W3MoSe7Te (Cm), In substituting for W (site 1 of 3), 1 in 6
functional: r²SCAN+rVV10+SOC
remark: doubtful: it includes the strain energy of another functional's geometry
substitution energy: 3.6 eV

Sn2SeTe (R-3m, no. 166)
functional: r²SCAN
remark: doubtful: it includes the strain energy of another functional's geometry
formation enthalpy: -0.3 eV atom⁻¹

Hf2Zr2N3 (R3m, no. 160), (11-20) facet, 8.0 Å film
functional: r²SCAN+rVV10
workfunction: 3.5 eV

HfSnO4 (I41/amd, no. 141), (101) facet, 9.7 Å film
functional: r²SCAN
electron affinity (EA): 4.0 eV

monoclinic indium monoselenide, atomically thin sheet, 2 layers
functional: PBE+D3(BJ)
average distance from each atom to its closest neighbor: 2.676 Å
thickness between the outermost atoms: 7.953 Å
average spacing between neighboring layers: 4.645 Å

lanthanum yttrium oxide (P3m1, no. 156), (11-20) facet, 7.6 Å film
functional: optB88-vdW
electron affinity (EA): 1.6 eV

Li3Bi (P63/mmc), (0001) surface, 8.5 Å film
functional: PBE+D3(BJ)
electron affinity (EA): 1.8 eV

TaWMo (Fmm2), (010) surface, 6.9 Å film
functional: PBE
surface energy σ: 2.9 J m⁻²

α-lithium aluminate
functional: HSE06@PBE
calculated lowest direct bandgap: 8.043 eV

perovskite MgGeO3 (Pnma), (001) surface, 7.4 Å film
functional: LAK
ionization energy: 7.1 eV

t-hafnium oxide, neutral O vacancy, under +2.25% of biaxial strain in the (001) plane, 24-atom cell, Hf-rich
functional: SevenNet-0 (machine-learned potential)
E_f: 1.7 eV

PtPdSi2 (P21/m, no. 11), under -3% of biaxial strain in the (010) plane (on the ordered crystal's own axes)
functional: optB88-vdW
average DOS within approximately ±0.4 eV of the Fermi level: 0.230 states/eV per atom

TiS2 (P-3m1)
functional: LDA
V/N: 17 Å3/atom
experiment: volume 18.96 Å³/atom (diffraction)

TeMoO6 (P4mm)
functional: LAK
remark: doubtful: it includes the strain energy of another functional's geometry
formation enthalpy: -1.6 eV atom⁻¹

Ti3Nb (I4/mmm, no. 139), (100) facet, 6.0 Å film
functional: PBE
surface energy σ: 1.7 J m⁻²

CaF2-type cobalt disilicide, substitutional Ni impurity at the Co site, 1 in 8
functional: PBEsol
substitution energy: 0.1 eV